1. CuCrSe2 (space group R3m), P = 15 GPa: HSE12 volume 17 Å³ per atom; vs experiment: CuCrSe2 (R3m) at ambient pressure: volume = 18.89 Å³/atom (diffraction)
2. Ni2Fe3 (space group Immm): HSE (remark: doubtful: it relaxed to a cell whose proportions differ from the given one's by over 8%) volume 12 Å³ per atom
3. Si2CN4 (space group Aea2), ε_biax = -0.5% in the (001) plane: GGA-PBEsol volume 13 Å³ per atom
4. Sr7CaN4 (space group R3m): WC volume 27 Å³ per atom
5. PtNiRu2 (space group P4/mmm): HSE volume 13 Å³ per atom
6. MoS3 (space group Imma), ε_biax = -2% in the (001) plane: r²SCAN+SOC volume 19 Å³ per atom
7. PdCu3 (space group Cmcm): SG4 volume 12 Å³ per atom; vs experiment: PdCu3 (P4/mmm): volume = 12.50 Å³/atom (diffraction)
8. TiNbGe2As2 (space group P4mm): HSEsol volume 16 Å³ per atom
9. K2LuInO4 (space group P2/m): optB88-vdW volume 15 Å³ per atom
10. HP-Bi2O3 (space group P31c), -1.6% biaxial strain in the (10-10) plane: HSE volume 16 Å³ per atom; vs experiment: unstrained Bi2O3 (P-421c): volume = 16.91 Å³/atom (diffraction)
11. LiBaSb (space group P6_3/mmc): LDA volume 30 Å³ per atom; vs experiment: volume = 31.22 Å³/atom (293 K, diffraction)
12. HfZr3O8 (space group C222): r²SCAN volume 14 Å³ per atom
13. BeCdHgS3 (space group P3m1): PET-OMat-S (machine-learned potential) volume 22 Å³ per atom
14. BaSeSO6 (space group R3), ε_biax = +1.6% in the (0001) plane: r²SCAN+D3(BJ) volume 23 Å³ per atom
15. ZnTiF6 (space group Fm-3m): MS-PBEl volume 15 Å³ per atom
16. FrRb2TaO4 (space group I-42m): MS1 volume 25 Å³ per atom
17. Ir2Ni (space group Immm): GGA-PBEsol volume 13 Å³ per atom
18. In2O3 (space group Pbcn), uniaxial strain ∥ [010]: -0.75%: r²SCAN volume 12 Å³ per atom; vs experiment: unstrained In2O3 (R-3c): volume = 12.61 Å³/atom (diffraction)
19. MgHg3ZnTe5 (space group R3m): HSE volume 34 Å³ per atom
20. Ag4TiTe4 (space group I-42m), -4.5% biaxial strain in the (110) plane: BLYP volume 31 Å³ per atom
21. Sc3In3Sn2GeAl3 (space group P-1): r²SCAN volume 21 Å³ per atom
22. WVSiGe3 (space group Cm): r²SCAN volume 14 Å³ per atom
23. MnRuBi4 (space group P2/m): MACE-MPA-0 (machine-learned potential) (remark: not the ground state) volume 25 Å³ per atom
24. Cd3ZnS3Te (space group P3m1), +3% biaxial strain in the (0001) plane: BEEF-vdW volume 29 Å³ per atom
25. CsCl-type CoSi (space group Pm-3m), ε_biax = -0.75% in the (001) plane: GGA-PBEsol volume 10 Å³ per atom
26. CuIn (space group P63/mmc), +3% uniaxial strain along [1-100]: LDA volume 18 Å³ per atom
27. BaTeSe2 (space group P4mm), ε_biax = -1% in the (001) plane: PET-OMAD-S (machine-learned potential) volume 30 Å³ per atom
28. AgInSe2 (space group P3m1): r²SCAN volume 28 Å³ per atom; vs experiment: AgInSe2 (I-42d): volume = 27.27 Å³/atom (diffraction)
29. LaGaSe2 (space group P2_1/m): LDA volume 24 Å³ per atom
30. LiRbK2OI2 (space group I4mm): rSCAN volume 35 Å³ per atom
31. ScGa3Al2 (space group P-3m1): MACE-MPA-0 (machine-learned potential) (remark: doubtful: it relaxed to a cell whose proportions differ from the given one's by over 8%) volume 18 Å³ per atom
32. Mg2Hg2SeTe3 (space group P-4m2): LDA volume 32 Å³ per atom